Calculated properties

Hf2Zr3MoN6 (Cm) / PET-OMat-S (machine-learned potential) / minimum optical phonon frequency ω$_{min}$ at the Γ point (imaginary modes negative) 128.4 cm-1
Ti$_{2}$SrPbO$_{6}$ (P4/mmm, #123) / PBEsol / minimum optical phonon frequency ω$_{min}$ at the Γ point (imaginary modes negative) -122.5 cm-1
zinc-blende AlP, +0.8% biaxial strain in the (001) plane / PBE / minimum optical phonon frequency ω$_{min}$ at the Γ point (imaginary modes negative) 422.2 cm-1
CaK$_{2}$C$_{2}$O$_{6}$ (R-3m, #166), +4.5% uniaxial strain along [1-100] / PBEsol / minimum optical phonon frequency ω$_{min}$ at the Γ point (imaginary modes negative) 43.42 cm-1 / direction-averaged optical dielectric constant 2.602 / n$_{avg}$ (long-wavelength limit, mean over directions) 1.613; vs experiment: unstrained CaK2C2O6 (R-3m): refractive index = 1.605 (at 589 nm, in the basal plane)
rhombohedral NbKO$_{3}$, at 6 GPa / SevenNet-0 (machine-learned potential) / minimum optical phonon frequency ω$_{min}$ at the Γ point (imaginary modes negative) 167.2 cm-1
GaAlP2 (P-4m2) / PBEsol / minimum optical phonon frequency ω$_{min}$ at the Γ point (imaginary modes negative) 116.6 cm-1 / direction-averaged optical dielectric constant 9.458
CuMgSbBr (P4/mmm, #123) / PET-OMat-S (machine-learned potential) / minimum optical phonon frequency ω$_{min}$ at the Γ point (imaginary modes negative) -51.89 cm-1
Na4AsBr (I4/mmm), -1% biaxial strain in the (001) plane / SCAN / minimum optical phonon frequency ω$_{min}$ at the Γ point (imaginary modes negative) 21.38 cm-1
Cd$_{4}$Ni$_{3}$ (C2/m, #12) / PET-OMat-S (machine-learned potential) / minimum optical phonon frequency ω$_{min}$ at the Γ point (imaginary modes negative) 52.86 cm-1
zinc-blende ZnO, -2% biaxial strain in the (111) plane / PET-MAD-S 1.6 (machine-learned potential) / minimum optical phonon frequency ω$_{min}$ at the Γ point (imaginary modes negative) 402.4 cm-1
NaOH (P2$_{1}$/m, #11) / PBE+D3(BJ) / minimum optical phonon frequency ω$_{min}$ at the Γ point (imaginary modes negative) -261.0 cm-1 / direction-averaged optical dielectric constant 2.421 / n$_{avg}$ (long-wavelength limit, mean over directions) 1.556; vs experiment: NaOH (orthorhombic, Cmcm): refractive index = 1.47 (at 589 nm, middle principal value)
cuprite-type Ag$_{2}$O, -1% biaxial strain in the (001) plane / PBEsol / minimum optical phonon frequency ω$_{min}$ at the Γ point (imaginary modes negative) 42.41 cm-1
In2SeS, sheet / PET-MAD-S 1.6 (machine-learned potential) / minimum optical phonon frequency ω$_{min}$ at the Γ point (imaginary modes negative) 37.00 cm-1
SiO2 (P6322), +1.2% biaxial strain in the (0001) plane / SevenNet-0+D3(BJ) (machine-learned potential) / minimum optical phonon frequency ω$_{min}$ at the Γ point (imaginary modes negative) -32.37 cm-1
Cu$_{2}$Mn$_{2}$AsPb (P4mm, #99) / SevenNet-l3i5 (machine-learned potential) / minimum optical phonon frequency ω$_{min}$ at the Γ point (imaginary modes negative) 67.26 cm-1
Pb4As2O (I4/mmm) / PBEsol / minimum optical phonon frequency ω$_{min}$ at the Γ point (imaginary modes negative) -113.8 cm-1
ZnSn$_{2}$S$_{2}$Se (Imm2, #44) / PET-OMat-S (machine-learned potential) / minimum optical phonon frequency ω$_{min}$ at the Γ point (imaginary modes negative) 43.99 cm-1
Ba$_{2}$PCl (R-3m, #166), -0.8% uniaxial strain along [11-20] / PBEsol / minimum optical phonon frequency ω$_{min}$ at the Γ point (imaginary modes negative) 74.55 cm-1
Eu$_{3}$O$_{2}$S (P-3m1, #164) / MACE-MPA-0 (machine-learned potential) / minimum optical phonon frequency ω$_{min}$ at the Γ point (imaginary modes negative) 63.25 cm-1
Ga$_{2}$SrLi$_{2}$ (I4/mmm, #139), +3% biaxial strain in the (001) plane / PBEsol / minimum optical phonon frequency ω$_{min}$ at the Γ point (imaginary modes negative) 68.83 cm-1
CdI2-type HfSe$_{2}$, +0.5% biaxial strain in the (0001) plane / PET-OMat-S+D3(BJ) (machine-learned potential) / minimum optical phonon frequency ω$_{min}$ at the Γ point (imaginary modes negative) 88.27 cm-1
hcp Cu (P63/mmc), -2% biaxial strain in the (0001) plane / GFN1-xTB (tight binding) / minimum optical phonon frequency ω$_{min}$ at the Γ point (imaginary modes negative) 59.18 cm-1
Li2VSe2 (P-4m2) / MACE-MPA-0 (machine-learned potential) / minimum optical phonon frequency ω$_{min}$ at the Γ point (imaginary modes negative) 87.75 cm-1
SiSn (Imm2) / r2SCAN / minimum optical phonon frequency ω$_{min}$ at the Γ point (imaginary modes negative) 71.81 cm-1